Simulation summary

Within hybrid DFT (HSE06), thiospinel Sc₂MnS₄ is found to have a calculated E_gap of 1.9 eV.
Within DFT-PBEsol, InF₃ [Pm3̄m] (-3.6% biaxial strain in (001), no Poisson relaxation) is found to have an E_strain of 44.05 meV per atom and a mean in-plane stress σ_∥ (positive = tensile) of -11.74 GPa.
In experiments on ZrO2 (P21/c), the band gap is 5.5 eV. ZrO2 [Pnma] was studied in DFT (r2SCAN), where its calculated E_gap equals 4.9 eV.
When BaZn (Pm-3m) is measured, a = 4.09 Å (CsCl type). Within DFT-PBE, BaZn [Pm3̄m] is found to have a ρ of 4.865 g cm⁻³, an avg. NN distance r_NN of 3.555 Å, an a-axis length of 4.105 Å and a mean distance d_avg of the 8 nearest atoms from the Ba site of 3.555 Å.